Sc2GeAt2 (No. 166), (0001) plane strained biaxially by -2% / r²SCAN+D3(BJ) / average volume per atom: 28.9 Å^3/atom
Ba6GaBiSb (No. 174) / r²SCAN / average volume per atom: 42.9 Å^3/atom
Ta4Ni (No. 87) / r²SCAN / average volume per atom: 16.7 Å^3/atom
Sb4Te3 (R-3m) / r²SCAN+rVV10 / average volume per atom: 32.2 Å^3/atom
Ba3Sc2Cu2O5S2 (No. 139), (110) plane strained biaxially by +1% / r²SCAN / average volume per atom: 16.9 Å^3/atom
Cd3MgS2Te2 (No. 25), (100) plane strained biaxially by +0.8% / PET-OMat-S+D3(BJ) (machine-learned potential) / average volume per atom: 29.2 Å^3/atom
InHgGaF6 (No. 149) / PBEsol / average volume per atom: 17.0 Å^3/atom
SrAuGa6 (P4/mmm) / r²SCAN / average volume per atom: 20.2 Å^3/atom
TiMnAs (No. 189), ↑↑↓ spin order / LDA / average volume per atom: 13.2 Å^3/atom
Li2RhGa (F-43m), -1.2% biaxial strain in the (001) plane / N12 / average volume per atom: 12.8 Å^3/atom; vs expt.: unstrained Li2RhGa (F-43m): volume = 13.72 Å³/atom (diffraction)
Mn2RuInN (No. 123) / LDA / average volume per atom: 11.6 Å^3/atom
CaSc2O4 (No. 62), under an applied pressure of 10 GPa / PBEsol / average volume per atom: 10.9 Å^3/atom; vs expt.: CaSc2O4 (Pnma) at ambient pressure: volume = 12.20 Å³/atom (diffraction)
Mg6SnSiNF (No. 216), under uniaxial strain of -0.8% in the [111] direction / HSE06 / average volume per atom: 16.3 Å^3/atom
Ca2NiSi3 (No. 189) / PBEsol / average volume per atom: 19.0 Å^3/atom
SiSSe (No. 14), under uniaxial strain of -2% in the [001] direction / r²SCAN+D3(BJ) / average volume per atom: 24.7 Å^3/atom
CaYAg2Ga4 (Amm2), -1.5% uniaxial strain along [100] / r²SCAN / average volume per atom: 19.4 Å^3/atom